Calculated properties

WSSe, 2D form, +1% in-plane uniaxial strain perpendicular to the shortest lattice vector
functional: PET-OMat-S (machine-learned potential)
remark: without LO-TO splitting
highest-frequency Γ mode without LO–TO splitting: 395 cm^-1

TiNb2Mo5 (Cm), -2.4% biaxial strain in the (001) plane
functional: LDA
density of states N(E) averaged over approximately EF ± 0.2 eV: 0.646 states/eV per atom

HfW3Mo2N6 (P-3m1), +2% biaxial strain in the (0001) plane
functional: PBEsol
lattice parameter a: 2.912 Å
lattice parameter c: 17.02 Å
ρ: 13.37 g/cm3
mean distance to the closest neighbouring atom: 2.191 Å
shortest bond length from Hf to its first coordination sphere: 2.268 Å
distance from Hf to its farthest first-shell neighbor: 2.268 Å

Ba3HfTi2O9 (P4mm, No. 99), [001] axis strained uniaxially by -3%
functional: PBE+U
calculated minimum direct band gap: 2.270 eV

InGa3Al2P6 (P-4m2, No. 115)
functional: PBEsol
elastic modulus C13: 61.08 GPa
elastic modulus C33: 124.2 GPa
elastic modulus C44: 58.84 GPa
VRH Poisson's ratio: 0.264
estimated Vickers hardness (empirical correlation): 6.950 GPa
longitudinal sound velocity vl (polycrystalline): 6.221 km/s

SnGeSi (Imm2, No. 44), (100) plane strained biaxially by -1.6%
functional: PBE
density of states N(E) averaged over approximately EF ± 0.2 eV: 0.070 states/eV per atom
E_strain: 5.167 meV atom⁻¹
mean in-plane stress σ∥ (positive = tensile): -2.026 GPa

RuCo3NiSi10 (Imm2, No. 44)
functional: SevenNet-l3i5 (machine-learned potential)
remark: doubtful: it relaxed to a cell whose proportions differ from the given one's by over 8%
B0: 166 GPa

VMoN2 (P-3m1, No. 164)
functional: PBEsol
lattice parameter a: 2.779 Å
lattice parameter c: 5.438 Å
ρ: 7.986 g/cm3
mean distance to the closest neighbouring atom: 2.078 Å

cubic BaZrO3 (Pm-3m)
functional: PBEsol
me*: 0.47 m_0

cubic BaSnO3 (Pm-3m)
functional: PBEsol
cell volume per atom: 14 Å³ per atom
lab value: volume = 13.87 Å³/atom (diffraction)

GeSSe, sheet
functional: PBE
remark: without LO-TO splitting
highest-frequency Γ mode without LO–TO splitting: 360 cm^-1

Mn5FeSn2 (Amm2, No. 38), at 5 gigapascals
functional: r2SCAN
net magnetic moment μ: 1.7 Bohr magnetons per atom

fluorite-type AuAl2
functional: PBE
density of states N(E) averaged over approximately EF ± 0.2 eV: 0.306 states/eV per atom
average Fermi velocity: 10.88 10⁵ m/s
G_VRH: 38.32 GPa
E_VRH: 102.5 GPa
elastic modulus C11: 140.0 GPa
elastic modulus C12: 87.72 GPa

MnFe2Pd3Ni6 (Pmm2, No. 25)
functional: PBE
net magnetic moment μ: 1.2 Bohr magnetons per atom

ordered PbHf0.5Ti0.5O3 (I4mm, No. 107), at 5 gigapascals
functional: rev-vdW-DF2
remark: doubtful
me*: 0.81 m_0

hexagonal CdS, under biaxial strain of +2.4% in the (0001) plane, other dimensions fixed
functional: PBEsol
remark: without LO-TO splitting
highest-frequency Γ mode without LO–TO splitting: 278 cm^-1
lab value: CdS (F-43m): highest zone-centre phonon = 246 cm⁻¹ (film, 4.1 nm, 100 K, in situ resonant Raman)

Pb2ZrTiO6 (Pmm2)
functional: r2SCAN
remark: doubtful: it includes the strain energy of another functional's geometry
E_f: -2.7 eV per atom

CaMn2As2 (P-3m1, No. 164), (0001) plane strained biaxially by +2%
functional: SevenNet-0 (machine-learned potential)
cell volume per atom: 20 Å³ per atom

HfTa2Fe (P4/mmm, No. 123)
functional: PET-OMat-S (machine-learned potential)
B0: 161 GPa

VMo2CrN4 (P-3m1, No. 164)
functional: MACE-MPA-0 (machine-learned potential)
min. optical phonon freq. at Γ (imag. as negative): 122.6 cm^-1

HfTi3C3N (R3m, No. 160), (0001) plane strained biaxially by -1.5%
functional: PET-OMat-S (machine-learned potential)
E_strain: 7.943 meV atom⁻¹
mean in-plane stress σ∥ (positive = tensile): -8.035 GPa

NbW2MoSe8 (Pmm2, No. 25), +3% axial strain along [001] at fixed cross-section
functional: PBE+D3(BJ)
remark: doubtful
density of states N(E) averaged over approximately EF ± 0.4 eV: 0.263 states/eV per atom

Ru3Rh (P-6m2, No. 187), under biaxial strain of -1.5% in the (0001) plane, other dimensions fixed
functional: PBEsol
density of states N(E) averaged over approximately EF ± 0.2 eV: 0.812 states/eV per atom
average Fermi velocity: 5.665 10⁵ m/s
E_strain: 16.07 meV atom⁻¹
mean in-plane stress σ∥ (positive = tensile): -13.34 GPa

Ba2HfTe4 (I4/mmm, No. 139)
functional: MACE-MPA-0 (machine-learned potential)
E_f: -1.3 eV per atom